Computed values

[optB88-vdW] dhcp aluminum [P63/mmc], under 3 GPa pressure: density of states within about 0.2 eV of the Fermi energy = 0.399 states/eV per atom, ⟨v_F⟩ = 13.11 10⁵ m/s
[HSE06@PBE] monoclinic ordered Sn0.5Si0.5O2 [C2], biaxial ε_∥ = -1.2%, (010) plane: calculated energy gap = 4.2 eV
[DFT (PBEsol)] trigonal ordered Mg0.5Zn0.5O [P3m1], uniaxial strain ∥ [0001]: -1.5%: lowest Γ-point phonon frequency excluding acoustic modes (imaginary reported as negative) = 133.2 cm⁻¹, direction-averaged optical dielectric constant = 3.807
[HSE06@PBE] Cs2Pb2Br5I [Cmmm], -0.8% biaxial strain in the (010) plane: calculated smallest valence-to-conduction band gap at the same k-point = 1.962 eV
[PET-OMat-S (machine-learned potential)] L12 Mg3In: incompressibility = 36 GPa
[revPBE] trigonal lanthanum aluminate (LaAlO3) [P3m1]: hole effective mass (harmonic mean over directions) = 1.193 mₑ
[r2SCAN meta-GGA] HfSnSe2Te2, sheet, -1.5% biaxial strain in its plane: density of states within about 0.2 eV of the Fermi energy = 0.239 states/eV per atom
[DFT (PBEsol)] monoclinic indium germanate, under +3.6% shear between [100] and [010]: average nearest-neighbor distance = 1.820 angstrom, shortest O–X distance (X in the first shell) = 1.733 angstrom, d_max from O to its first coordination shell = 1.768 angstrom
[r2SCAN meta-GGA] tetragonal GeSc2Se2Te2 [I-4m2], biaxial ε_∥ = +2%, (001) plane: a-axis lattice constant = 5.899 angstrom, lattice constant c = 10.91 angstrom, density ρ = 5.036 g/cc, average nearest-neighbor distance = 2.762 angstrom, shortest Te–X distance (X in the first shell) = 2.853 angstrom, d_max from Te to its first coordination shell = 2.952 angstrom
[DFT-LDA] aluminum nitride (AlN): static k value = 8; vs measured: static permittivity = 8.8 (298 K)
[MACE-MPA-0 (machine-learned potential)] rhombohedral Rb4ZnPAs [R3m]: lowest Γ-point phonon frequency excluding acoustic modes (imaginary reported as negative) = 32.57 cm⁻¹
[DFT (PBEsol)] rhombohedral InCu3O2 [R-3m]: a-axis lattice constant = 5.733 angstrom, lattice constant c = 9.730 angstrom, density ρ = 6.069 g/cc, average nearest-neighbor distance = 1.936 angstrom, shortest In–X distance (X in the first shell) = 2.458 angstrom, d_max from In to its first coordination shell = 2.458 angstrom
[vdW-DF-cx] tetragonal RuFe2Pd [P4/mmm] (remark: doubtful): calculated energy gap = 0.0 eV
[DFT (PBEsol)] wurtzite aluminum antimonide (remark: doubtful): static k value = 13; vs measured: AlSb (zincblende, F-43m): static permittivity = 11.22 (low frequency)
[MACE-MPA-0+D3(BJ) (machine-learned potential)] orthorhombic CuBiSCl2 [Cmcm]: formation energy = -0.8 eV atom⁻¹
[DFT (PBE)] orthorhombic ordered Si0.5Ge0.5 [Ama2], under +3% shear between [001] and [010]: strain-induced change in total energy = 4.083 meV atom⁻¹, τ_shear = 1.963 GPa
[DFT (PBE)] VNbCN [P3m1]: density of states within about 0.2 eV of the Fermi energy = 0.673 states/eV per atom, ⟨v_F⟩ = 2.720 10⁵ m/s
[rigid-ion Morse (force field)] columbite-type tin dioxide: average volume per atom = 12 Å³ per atom; vs measured: SnO2 (P42/mnm): volume = 11.92 Å³/atom (diffraction)
[DFT (PBE)] trigonal CdAl2HfO6 [P-3m1], biaxial ε_∥ = +1.5%, (0001) plane: strain-induced change in total energy = 3.073 meV atom⁻¹, average in-plane stress (tensile positive) = 3.008 GPa
[r2SCAN meta-GGA] tetragonal PtMn [P4/mmm], biaxial ε_∥ = -1%, (110) plane (remark: not the ground state): net magnetic moment μ = 2.2 μB/atom
[GFN1-xTB (tight binding)] GeSi7 [R3m], -4.5% biaxial strain in the (0001) plane: average volume per atom = 21 Å³ per atom
[HSEsol] rhombohedral LuAl3O6 [R3]: calculated smallest valence-to-conduction band gap at the same k-point = 6.638 eV
[DFT (PBEsol)] hexagonal Li6CSe [P-6m2] (remark: doubtful): lattice constant c = 7.383 angstrom
[PET-MAD-S 1.6+D3(BJ) (machine-learned potential)] wurtzite zinc telluride: c44 = 20.02 GPa, VRH Poisson's ratio = 0.290, speed of sound (longitudinal, polycrystalline) = 3.780 km s⁻¹, shear sound speed (polycrystalline) = 2.056 km s⁻¹, Debye temperature (elastic) = 225.0 K; vs measured: ZnTe (F-43m): Poisson's ratio = 0.3 (isotropic average of measured elastic constants), longitudinal speed of sound = 3.8 km/s (298 K), Debye temperature = 222 K
[EAM (force field)] tetragonal Co2Ag [I4/mmm]: average volume per atom = 13 Å³ per atom
[PBE0@PBE] trigonal BeZnO2 [P3m1], +1.5% equibiaxial strain in (0001), other strain components zero: calculated energy gap = 4.7 eV
[DFT (PBEsol)] ZrNiAl-type HfRuP: average volume per atom = 15 Å³ per atom
[DFT (PBE)] trigonal GaVC2 [P3m1], uniaxial strain ∥ [0001]: -0.75%: average volume per atom = 12 Å³ per atom
[MACE-MPA-0 (machine-learned potential)] monoclinic ordered NbAs0.5P0.5 [Cc]: polycrystalline shear modulus in the Voigt-Reuss-Hill approximation = 102.3 GPa, VRH Young's modulus = 261.5 GPa, VRH Poisson's ratio = 0.279, speed of sound (longitudinal, polycrystalline) = 6.729 km s⁻¹, shear sound speed (polycrystalline) = 3.728 km s⁻¹, Debye temperature (elastic) = 486.1 K
[PET-MAD-S 1.6 (machine-learned potential)] ZrTaWC3 [P-3m1], P-3m1 order with 0% unlike pairs: formation energy = -0.5 eV atom⁻¹
[DFT (PBEsol)] ilmenite-type MgSnO3 [R-3]: c33 = 227.0 GPa, c44 = 70.84 GPa, VRH Poisson's ratio = 0.279, speed of sound (longitudinal, polycrystalline) = 6.748 km s⁻¹, shear sound speed (polycrystalline) = 3.733 km s⁻¹, Debye temperature (elastic) = 551.0 K
[DFT (PBEsol)] tetragonal ordered PbCd1.5Zn0.5Se3 [P4/mmm], under 2 GPa pressure: average volume per atom = 23 Å³ per atom